First-principles data

NaSr2LaSe4 [P2/m], -1.5% biaxial strain in the (001) plane / DFT-HSE06 / calculated minimum direct band gap 2.201 eV
Mg2PtAuSb2 [P-4m2] / PET-OMAD-S (machine-learned potential) / volume per atom 21.4 Å3/atom
δ′-NbN [P63/mmc], +0.75% uniaxial strain along [1-100] / WC+SOC / electronic DOS in a window of about ±0.2 eV centered on the Fermi energy 0.212 states/eV per atom / mean Fermi speed 4.455 10⁵ m/s
Au3VTe4 [P-43m] / DFT (LDA) (remark: doubtful) / electron effective mass m* 1.24 mₑ
D022-Mn3Ga, -2% uniaxial strain along [001] / DFT (LDA) / electronic DOS in a window of about ±0.2 eV centered on the Fermi energy 0.753 states/eV per atom / mean Fermi speed 2.846 10⁵ m/s / DOS spin polarization near EF -59.50 % / maximum site-projected spin moment 3.427 μB; vs experiment: unstrained Mn3Ga (I4/mmm): ordered moment 3 μB (powder, for Mn, neutron diffraction)
K2AlInO4 [P2/m] / DFT-PBEsol (remark: doubtful) / directionally averaged hole effective mass (harmonic mean) 1.418 mₑ
LiSb3O4F2 [Amm2] / DFT-PBEsol (remark: without LO-TO splitting) / highest Γ-point phonon frequency 649 cm⁻¹
Ir10CoNi [I4/mmm] / DFT-PBEsol / volume per atom 13.5 Å3/atom
Mg5S4Te [I-4m2], -2% biaxial strain in the (001) plane / SG4 (remark: without LO-TO splitting) / highest Γ-point phonon frequency 395 cm⁻¹
antimonselite (diantimony triselenide), -2% biaxial strain in the (100) plane / HSE06+D3 / calculated band gap 1.35 eV; vs experiment: unstrained Sb2Se3 (Pnma): band gap 1.2 eV (300 K)
RhNbO4 [Cmmm] / MS-PBEl / volume per atom 11.3 Å3/atom
HfTiSe3Te [P3m1] / r2SCAN+D3(BJ) / ΔHf -1.25 eV atom⁻¹
Mg2SeTe [I-42d], +2.4% biaxial strain in the (001) plane / DFT-r2SCAN / a-axis lattice constant 6.359 Å / cell length c 11.95 Å / volumetric mass density 3.508 g/cm³ / average distance from each atom to its closest neighbor 2.653 Å / shortest bond length from Se to its first coordination sphere 2.603 Å / maximum first-shell bond length around selenium 2.603 Å
KRbLaYTe4 [P2/m], +0.8% biaxial strain in the (001) plane / DD-RSH-CAM / calculated minimum direct band gap 2.574 eV
InGaSbAs [P4/nmm] / r2SCAN+SOC (remark: doubtful) / electronic DOS in a window of about ±0.4 eV centered on the Fermi energy 0.352 states/eV per atom
Zr3MoRu2 [P4/mmm] / DFT-HSE06 / electronic DOS in a window of about ±0.2 eV centered on the Fermi energy 0.504 states/eV per atom
MgCd2S2Se [Imm2] / MN12-SX / calculated band gap 2.32 eV
LiPd2Ni9 [P-3m1] / PET-OMat-S (machine-learned potential) / frequency of the lowest Γ-point optical mode (negative values denote imaginary frequencies) 98.91 cm⁻¹
Cl3F [Cmc2_1], at 2 GPa / HSE06+D3 / a-axis lattice constant 6.396 Å / lattice constant b 7.931 Å / cell length c 7.110 Å / volumetric mass density 2.309 g/cm³ / average distance from each atom to its closest neighbor 1.816 Å / shortest bond length from Cl to its first coordination sphere 1.666 Å
CaTi2N3 [Immm] / DFT-PBEsol / intrinsic resistivity at 300 K 40.1 μΩ cm
VPd2Cu [P4/mmm] / vdW-DF-C09 / electronic DOS in a window of about ±0.2 eV centered on the Fermi energy 0.838 states/eV per atom / mean Fermi speed 3.627 10⁵ m/s
HfB (hafnium monoboride) [P2_1/m] / DFT-r2SCAN / volume per atom 12.9 Å3/atom
Li2InScSe3S [P1] / DFT-PBEsol / ΔHf -1.15 eV atom⁻¹
Y3InO [Pm-3m] / WC / ΔHf -1.58 eV atom⁻¹
InAu2ZnAl [P3m1] / SevenNet-0 (machine-learned potential) / ΔHf -0.26 eV atom⁻¹
InGa3NAs3 [Pm], +2% biaxial strain in the (010) plane / HSEsol / volume per atom 20.7 Å3/atom
AlB2-type niobium diboride, +0.8% biaxial strain in the (10-10) plane / DFT-r2SCAN / frequency of the lowest Γ-point optical mode (negative values denote imaginary frequencies) 405.7 cm⁻¹
CsScSSe [R3m] / PET-OMAD-S (machine-learned potential) / frequency of the lowest Γ-point optical mode (negative values denote imaginary frequencies) 64.64 cm⁻¹ / direction-averaged lattice contribution to the thermal conductivity at 300 K 3.036 W/m-K / lattice thermal conductivity perpendicular to the c axis at 300 K 3.336 W/m-K / lattice contribution to the c-axis thermal conductivity at 300 K 2.436 W/m-K / average lattice thermal conductivity of the isotopically pure crystal at 300 K 3.061 W/m-K
Pb2LaTaO6 [R-3] / DFT-PBEsol (remark: doubtful) / directionally averaged hole effective mass (harmonic mean) 0.724 mₑ
Co2CuAl3 [Cmmm] / PBEsol+DMFT / calculated band gap 0.00 eV
TiRhCu [C2/c] / r2SCAN+SOC / ΔHf -0.51 eV atom⁻¹
Rb4Sr4AsPBi2 [I4mm], on the lattice of Cs4Sr4AsPBi2 / GW (G₀W₀@HSE06) / calculated minimum direct band gap 1.206 eV